Simulation summary

DFT-r2SCAN gives Sc$_5$GeSeS$_4$ [C2/m] ((010) biaxial strain, ε = +3.6%) a unit-cell parameter a of 12.33 Å, a cell parameter along the b axis of 5.202 Å, a c of 7.789 Å, a crystal density of 3.537 g/cm^3, a mean NN distance of 2.614 Å and a minimum first-shell distance around Se of 2.699 Å. DFT-r2SCAN predicts that NiAgPd2In2 [P3m1] (+2% biaxial strain in the (11-20) plane) has a unit-cell parameter a of 4.539 Å, a c of 5.679 Å, a crystal density of 10.18 g/cm^3, a mean NN distance of 2.692 Å, a minimum first-shell distance around Ag of 2.766 Å and a longest center-to-vertex distance in the Ag coordination polyhedron of 3.234 Å. r2SCAN+rVV10 gives Pb$_7$SnSe$_4$Te$_4$ [Pm] ((010) biaxial strain, ε = -1.6%) a unit-cell parameter a of 8.779 Å, a cell parameter along the b axis of 4.506 Å, a c of 13.15 Å, a crystal density of 8.091 g/cm^3, a mean NN distance of 3.071 Å and a minimum first-shell distance around Sn of 3.000 Å. DFT-r2SCAN gives Ag$_7$Cu$_2$ [P$\bar{3}$1m] a unit-cell parameter a of 4.922 Å, a c of 6.902 Å, a crystal density of 10.12 g/cm^3, a mean NN distance of 2.771 Å, a minimum first-shell distance around Ag of 2.768 Å and a longest center-to-vertex distance in the Ag coordination polyhedron of 2.942 Å. DFT-HSE06 gives ZnCaSrP$_2$ [Cmc2$_1$] ((001) biaxial strain, ε = -1%) a unit-cell parameter a of 4.115 Å, a cell parameter along the b axis of 16.05 Å, a c of 7.046 Å, a crystal density of 3.642 g/cm^3, a mean NN distance of 2.660 Å and a minimum first-shell distance around P of 2.435 Å. DFT-PBEsol gives Al$_5$InSb$_6$ [Pm] ((001) biaxial strain, ε = +0.5%) a unit-cell parameter a of 7.660 Å, a cell parameter along the b axis of 4.428 Å, a c of 10.74 Å, a crystal density of 4.468 g/cm^3, a mean NN distance of 2.679 Å and a minimum first-shell distance around Sb of 2.654 Å. DFT-r2SCAN predicts that Y8Pd [P-62m] (-2.4% biaxial strain in the (0001) plane) has a unit-cell parameter a of 8.987 Å, a c of 3.814 Å, a crystal density of 5.090 g/cm^3, a mean NN distance of 3.158 Å, a minimum first-shell distance around Y of 2.909 Å and a longest center-to-vertex distance in the Y coordination polyhedron of 3.814 Å. DFT-PBEsol predicts that Cu$_2$Pt$_2$IrCo [C2/m] has a unit-cell parameter a of 11.59 Å, a cell parameter along the b axis of 2.668 Å, a c of 5.204 Å, a crystal density of 16.15 g/cm^3, a mean NN distance of 2.595 Å and a β angle of the conventional unit cell of 101.0 °. DFT-r2SCAN gives GaB$_4$P$_4$Sb [Imm2] a unit-cell parameter a of 3.410 Å, a cell parameter along the b axis of 3.413 Å, a c of 24.74 Å, a crystal density of 4.136 g/cm^3, a mean NN distance of 2.062 Å and a minimum first-shell distance around B of 2.000 Å. HSE06+D3 gives monoclinic ferrocene (C$_{10}$H$_{10}$Fe) (at a pressure of 2 GPa) a unit-cell parameter a of 5.475 Å, a cell parameter along the b axis of 7.831 Å, a c of 9.531 Å, a crystal density of 1.824 g/cm^3, a mean NN distance of 1.122 Å and a minimum first-shell distance around Fe of 2.033 Å. DFT-r2SCAN predicts that ReSTe [F$\bar{4}$3m] ((111) biaxial strain, ε = +3%) has a unit-cell parameter a of 10.28 Å, a crystal density of 8.466 g/cm^3, a mean NN distance of 2.502 Å, a minimum first-shell distance around Re of 2.331 Å, a longest center-to-vertex distance in the Re coordination polyhedron of 2.336 Å and a strain perpendicular to the (111) plane of -1.722 %. Experimentally, unstrained ReSTe (F-43m) has a = 10.057 Å (diffraction). DFT-HSE06 gives BaCF [C2/m] a unit-cell parameter a of 7.709 Å, a cell parameter along the b axis of 4.386 Å, a c of 7.661 Å, a crystal density of 4.330 g/cm^3, a mean NN distance of 2.189 Å and a β angle of the conventional unit cell of 94.59 °.